Simulation summary

WC run on BiO6Pb2V (Amm2) finished: harmonic average of the effective mass of holes over crystal directions = 0.819 m₀
LDA run on AgCo2Cu3 (Pm) (remark: doubtful: it includes the strain energy of another functional's geometry) finished: E_f = 0.22 eV/atom
PET-MAD-S 1.6 (machine-learned potential) run on orthorhombic GeNi (Pnma), under uniaxial strain of -1% in the [001] direction finished: average volume per atom = 13.3 Å³ per atom; vs experiment: unstrained GeNi (Pnma): volume 13.40 Å³/atom (diffraction)
PET-OMat-S (machine-learned potential) run on Ga2GeTe4 (I-4m2) finished: average volume per atom = 28.5 Å³ per atom
r²SCAN run on wurtzite CdSe (P63mc), +1.6% biaxial strain in the (11-20) plane finished: average volume per atom = 29.3 Å³ per atom; vs experiment: unstrained CdSe (P63mc): volume 28.05 Å³/atom (diffraction)
rigid-ion Morse (force field) run on SnGeSi2O8 (C2), -0.8% uniaxial strain along [100] finished: average volume per atom = 19.3 Å³ per atom
SevenNet-0 (machine-learned potential) run on Co3GeIrSi (Pm) finished: compression modulus = 167 GPa
HSE06@PBE run on O8SeSnTe (P3m1) finished: theoretical min. direct gap = 2.736 eV